{"compound": "Bi6Sc5Ca", "space_group": "C2/m", "method": "r2SCAN+rVV10", "nearest-neighbour bond length d(Sc–Bi) [Å]": 2.94, "nearest-neighbour bond length d(Ca–Bi) [Å]": 3.11}
{"compound": "RhYLa2", "space_group": "Cmcm", "method": "DFT (r2SCAN)", "atomic volume [Å³/atom]": 30}
{"compound": "C17H18O3", "space_group": "P-1", "method": "r2SCAN+rVV10", "energy offset between the first and second valence bands [eV]": 0.04}
{"compound": "BaSrAgGe", "space_group": "F-43m", "method": "DFT (r2SCAN)", "interband part of Im ε(ω) at a photon energy of 0.5 eV": 17, "interband part of Im ε(ω) at a photon energy of 0.75 eV": 6.3, "interband part of Im ε(ω) at a photon energy of 1 eV": 7.1, "interband part of Im ε(ω) at a photon energy of 1.25 eV": 8.1, "interband part of Im ε(ω) at a photon energy of 1.5 eV": 12, "interband part of Im ε(ω) at a photon energy of 2 eV": 12}
{"compound": "Sc6P2TeSe3", "space_group": "C2/m", "method": "DFT (r2SCAN)", "bare plasma frequency ω_pl [eV]": 2.41, "Fermi velocity v_F (rms) [×10⁵ m/s]": 3.60, "ρλ [×10⁻¹⁶ Ω m²]": 32.5, "minimum unscreened plasma frequency [eV]": 1.60, "maximum plasma frequency [eV]": 3.23, "product of resistivity and electron mean free path along the most favourable axis [×10⁻¹⁶ Ω m²]": 19.1}
{"compound": "V6O5F19", "space_group": "P1", "method": "r2SCAN+U+rVV10", "V 3d PDOS per atom integrated over occupied states": 2.7, "V 3d-band center vs. VBM (occupied states) [eV]": -4.66, "O 2p PDOS per atom integrated over occupied states": 4.5, "O 2p-band center vs. VBM (occupied states) [eV]": -3.34, "F 2p PDOS per atom integrated over occupied states": 5.5, "F 2p-band center vs. VBM (occupied states) [eV]": -3.84}
{"compound": "SiAsS", "space_group": "P-1", "method": "r2SCAN+rVV10", "⟨q_Bader⟩(Si) [e]": 1.79, "⟨q_Bader⟩(As) [e]": -0.43, "⟨q_Bader⟩(S) [e]": -1.36}
{"compound": "V5NiIr4", "space_group": "P4/mmm", "method": "DFT (r2SCAN)", "magnetic moment per atom [μB per atom]": 0.4}
{"compound": "C14H14AgClN4O4", "space_group": "P-1", "method": "r2SCAN+rVV10", "zz component of the Ag electric-field-gradient tensor in its principal axis system [×10²¹ V/m²]": -24.6, "silver electric field gradient (EFG) asymmetry parameter": 0.27, "zz component of the Cl electric-field-gradient tensor in its principal axis system [×10²¹ V/m²]": -0.43, "chlorine electric field gradient (EFG) asymmetry parameter": 0.58, "absolute value of eQV_zz/h at the chlorine nucleus [MHz]": 0.858, "highest Cl NQR frequency [MHz]": 0.452}
{"compound": "zirconia (ZrO2)", "space_group": "Pbca", "method": "r2SCAN+SOC", "SOC-induced valence-band spin splitting [meV]": 0.00, "valence-band linear Rashba/Dresselhaus spin-splitting coefficient [eV Å]": 0.00, "spin splitting of the conduction band [meV]": 0.00, "SOC-induced spin-splitting parameter α (conduction band) [eV Å]": 0.00}
{"compound": "AlGaFe6", "space_group": "P4/mmm", "method": "DFT (r2SCAN)", "m(Ga) [μ_B]": -0.16, "m(Al) [μ_B]": -0.18}
{"compound": "manganese chromate (MnCrO4)", "space_group": "C2/m", "method": "r2SCAN+U shifted to the HSE06 gap", "zero-frequency electronic refractive index": 2.37, "high-frequency dielectric constant": 5.60, "RI at 589 nm": 2.68, "birefringence Δn at long wavelengths": 0.067, "optical anisotropy Δn (589 nm)": 0.287, "E_onset (direct absorption, α = 1/μm) [eV]": 2.40}
{"compound": "PtLaSi", "space_group": "P2_13", "method": "DFT (r2SCAN)", "remark": "metallic, and in good metals electrons carry most of the heat", "Pugh's ratio B/G": 3.98, "longitudinal sound velocity [km s⁻¹]": 4.11, "v_t [km s⁻¹]": 1.78, "Debye-averaged speed of sound [km s⁻¹]": 2.01, "Debye temperature T_D [K]": 212, "minimum phonon thermal conductivity [W/(m·K)]": 0.54, "observed": "PtLaSi (tetragonal, ordered derivative of alpha-ThSi2 type, I41md): Debye temperature = 250 K (ceramic, calorimetric, specific heat)"}
{"compound": "C4H6O2S4", "space_group": "P-1", "method": "hybrid DFT (HSE06)", "calculated bandgap [eV]": 4.6}
{"compound": "FrCuF5", "space_group": "Immm", "method": "hybrid DFT (HSE06)", "calculated bandgap [eV]": 2.5}
{"compound": "V2NdRb3O8", "space_group": "P-3m1", "method": "r2SCAN shifted to the HSE06 gap", "ordinary refractive index at 589 nm": 1.84, "index of refraction for c-polarized light (589 nm)": 1.89}